{"compound": "M-type LuTaO4", "method": "r²SCAN", "lowest zone-center optical phonon frequency (negative if imaginary) [1/cm]": 103.1, "average ε∞": 4.406, "directionally averaged long-wavelength refractive index": 2.099, "measured": "LuTaO4 (M'-type fergusonite, P2/a, P2/c): electronic permittivity 4.18 (ceramic, 300 K, infrared reflectivity fit)"}
{"compound": "CoAg7", "space_group": "No. 139", "method": "GGA-PBEsol", "remark": "not the ground state", "ΔEf [eV atom⁻¹]": 0.2}
{"compound": "MoCo2", "space_group": "No. 71", "system": "+3% biaxial strain in the (001) plane, other dimensions held", "method": "PET-OMat-S (machine-learned potential)", "strain energy Es [meV per atom]": 32.09, "direction-averaged in-plane stress σip (positive for tension) [GPa]": 13.27}
{"compound": "BaAgSi", "space_group": "No. 194", "system": "on the lattice of BaCuSi", "method": "r²SCAN+SOC", "D(E) averaged from about 0.2 eV below to about 0.2 eV above EF [states/eV per atom]": 0.546}
{"compound": "AgAlSiO4", "space_group": "No. 82", "method": "PET-MAD-S 1.6+D3(BJ) (machine-learned potential)", "average volume per atom [Å³/atom]": 13}
{"compound": "V3Mo5", "space_group": "P4/mmm", "method": "r²SCAN+rVV10+SOC", "average volume per atom [Å³/atom]": 15}
{"compound": "Mg2CdZnTe4", "space_group": "No. 115", "system": "+1% biaxial strain in the (110) plane", "method": "r²SCAN", "lowest zone-center optical phonon frequency (negative if imaginary) [1/cm]": 34.80, "average ε∞": 6.172, "directionally averaged long-wavelength refractive index": 2.484}
{"compound": "Cs3SeO4F", "space_group": "No. 215", "system": "on the lattice of Cs3TeO4F", "method": "PBEsol+D4", "remark": "without LO-TO splitting", "highest optical phonon frequency at Γ [1/cm]": 813}
{"compound": "delafossite AgInO2", "system": "+1.6% biaxial strain in the (11-20) plane", "method": "PET-OMAD-S (machine-learned potential)", "strain energy Es [meV per atom]": 5.660, "direction-averaged in-plane stress σip (positive for tension) [GPa]": 3.810}
{"compound": "AgHfZn4", "space_group": "No. 191", "system": "on the lattice of MgHfZn4", "method": "GGA-PBEsol", "out-of-plane (c-axis) ρλ product [10⁻¹⁶ Ω m²]": 8.854}
{"compound": "NiAlP", "space_group": "No. 216", "method": "GGA-PBEsol", "D(E) averaged from about 0.2 eV below to about 0.2 eV above EF [states/eV per atom]": 0.184, "average electron speed at the Fermi level [10⁵ m/s]": 4.858, "Voigt–Reuss–Hill shear modulus [GPa]": 51.12, "E_VRH [GPa]": 137.6, "C11 [GPa]": 184.1, "C12 [GPa]": 130.5}
{"compound": "Lu4PAsBi2", "space_group": "No. 10", "method": "GGA-PBEsol", "bulk modulus K [GPa]": 75}
{"compound": "AsSe2S3F", "space_group": "P1", "method": "rVV10", "bulk modulus K [GPa]": 17}
{"compound": "BaHfTe3", "space_group": "R-3c", "method": "HSE", "theoretical density [g/cm³]": 6.649, "average distance from each atom to its closest neighbor [Å]": 2.973, "a-axis lattice constant [Å]": 8.052, "unit-cell parameter c [Å]": 18.65, "average Te-site bond length (2 nearest neighbors) [Å]": 2.862}
{"compound": "InAsO2", "space_group": "No. 166", "system": "on the lattice of InScO2", "method": "LDA", "theoretical band gap [eV]": 0.0}
{"compound": "ordered GaP0.8As0.2", "space_group": "No. 44", "method": "r²SCAN", "theoretical band gap [eV]": 1.7, "measured": "GaP0.8As0.2 (alloy, F-43m): band gap 2.2 eV (300 K)"}
{"compound": "In7P6Sb", "space_group": "No. 160", "method": "GFN1-xTB (tight binding)", "average volume per atom [Å³/atom]": 27}
{"compound": "ScRhIr2", "space_group": "No. 123", "method": "GGA-PBEsol", "θD from the mean sound velocity [K]": 386.5}
{"compound": "LaPdZnGa2", "space_group": "No. 22", "method": "HSE", "average volume per atom [Å³/atom]": 20}
{"compound": "Sc3VO4Br4", "space_group": "No. 42", "system": "at 6 GPa", "method": "vdW-DF2", "average volume per atom [Å³/atom]": 19}
{"compound": "chalcopyrite CdSnAs2", "space_group": "I-42d", "system": "+3% uniaxial strain along [110]", "method": "PET-OMAD-S+D3(BJ) (machine-learned potential)", "average volume per atom [Å³/atom]": 27}
{"compound": "YRu2Ga2B", "space_group": "P4/mmm", "method": "SevenNet-l3i5 (machine-learned potential)", "ΔEf [eV atom⁻¹]": -0.6}
{"compound": "Ba2ZrSnO6", "space_group": "P4/mmm", "method": "GGA-PBEsol", "theoretical Eg^dir [eV]": 2.616, "measured": "BaZr0.5Sn0.5O3 (alloy, Pm-3m): band gap 4.2 eV (UV-vis diffuse reflectance at room temperature)"}
{"compound": "Ta2Co3Ru3", "space_group": "No. 69", "method": "r²SCAN+rVV10", "D(E) averaged from about 0.4 eV below to about 0.4 eV above EF [states/eV per atom]": 0.977}
{"compound": "MgGaAl", "space_group": "No. 74", "method": "PET-OMAD-S (machine-learned potential)", "Voigt–Reuss–Hill shear modulus [GPa]": 15.52, "E_VRH [GPa]": 42.73, "Voigt-Reuss-Hill Poisson ratio ν_VRH": 0.377, "longitudinal sound velocity vl (polycrystalline) [km s⁻¹]": 4.646, "vt (polycrystal) [km s⁻¹]": 2.064, "θD from the mean sound velocity [K]": 262.7}
{"compound": "K2AgSb", "space_group": "Cmcm", "method": "LDA", "average volume per atom [Å³/atom]": 31, "measured": "K2AgSb (C2221): volume 33.97 Å³/atom (diffraction)"}
{"compound": "BiAlPAs", "space_group": "P-4m2", "method": "HSE", "D(E) averaged from about 0.2 eV below to about 0.2 eV above EF [states/eV per atom]": 0.101}
{"compound": "SnS", "space_group": "No. 186", "system": "on the lattice of SnSe", "method": "rVV10", "remark": "without LO-TO splitting", "highest optical phonon frequency at Γ [1/cm]": 248}
{"compound": "RbKO", "space_group": "No. 166", "method": "GGA-PBEsol", "remark": "without LO-TO splitting", "highest optical phonon frequency at Γ [1/cm]": 281}
{"compound": "Al4N3Sb", "space_group": "No. 6", "method": "r²SCAN", "average distance from the Al site to the atoms in its nearest-neighbour shell [Å]": 1.951}
{"compound": "TaMoSe3Te", "space_group": "No. 156", "method": "rVV10", "bulk modulus K [GPa]": 46}
{"compound": "WMoSn", "space_group": "No. 139", "system": "at 1.5 GPa", "method": "r²SCAN", "ΔV/V0 [%]": -0.842}